{"compound": "Ba(NO₂)Cl", "space_group": "Pmmn, No. 59", "method": "HSE06", "calculated least direct gap [eV]": 3.81}
{"compound": "NaAgBr2", "space_group": "P4/mmm", "method": "r2SCAN", "volume [Å³/atom]": 25.0}
{"compound": "TlAlMo2O8", "space_group": "P-3", "method": "r2SCAN", "magnetic moment [μB/atom]": 0.00}
{"compound": "LaPdP", "space_group": "P6₃/mmc, No. 194", "method": "PBEsol", "resistivity at 300 K of a square wire 8 nm wide [μΩ cm]": 80.1}
{"compound": "CaAlSi", "space_group": "P6₃/mmc, No. 194", "method": "r2SCAN", "logarithmic mean energy of the phonons that couple in r2SCAN [meV]": 14.0, "London penetration depth without defects in r2SCAN [nm]": 59, "coherence length without defects in r2SCAN [nm]": 165, "spread of the superconducting gap over the Fermi surface in r2SCAN [%]": 74, "product of λ and the phonons' mean square energy in r2SCAN [meV²]": 233}
{"compound": "AlAsCl8", "space_group": "F-43m", "method": "r2SCAN+D4", "density [g/cm³]": 2.20, "energy above competing phases [meV/atom]": 24}
{"compound": "(NO₂F)₂(ClF)", "space_group": "Pm, No. 6", "method": "r2SCAN", "density [g/cm³]": 1.57, "energy above competing phases [meV/atom]": 23, "cohesive energy [eV/atom]": 2.94}
{"compound": "KMo₃O₉", "space_group": "C2/m, No. 12", "method": "r2SCAN+rVV10", "formation energy [eV/atom]": -2.07}
{"compound": "PbCuScS3", "space_group": "Cmcm", "method": "r2SCAN+rVV10", "calculated band gap [eV]": 1.36}
{"compound": "TaW₄", "space_group": "I4/m, No. 87", "method": "time-dependent LDA", "main peak of electron energy loss by TDDFT [eV]": 24.9}
{"compound": "Mg₆Cd₂Ga", "space_group": "P6̄2m, No. 189", "method": "r2SCAN", "volume [Å³/atom]": 20.9}
{"compound": "LiCuAl", "space_group": "Pnma", "system": "wavelength: 633, thickness: 10", "method": "r2SCAN", "least plasma energy over polarisations [eV]": 6.46, "reflectance at 633 nm [%]": 61, "plasmonic quality −ε1/ε2 at 633 nm": 0.69, "lightness L*": 78, "redness a*": 6, "yellowness b*": -4}
{"compound": "tetragonal LiYO₂", "method": "PBE", "volume [Å³/atom]": 13.0, "lab value": "LiYO2 (P21/c): volume = 12.87 Å³/atom (diffraction)"}
{"compound": "PbSnCl₄", "space_group": "P2/m, No. 10", "method": "r2SCAN", "electronic permittivity": 4.06}
{"compound": "Tc₅ZnGa₃Si₆", "space_group": "P1̄, No. 2", "method": "r2SCAN", "magnetic moment [μB/atom]": 0.00}
{"compound": "Cd₃SnP₂S₂", "space_group": "Pmc2₁, No. 26", "method": "HSE06", "calculated least direct gap [eV]": 1.20}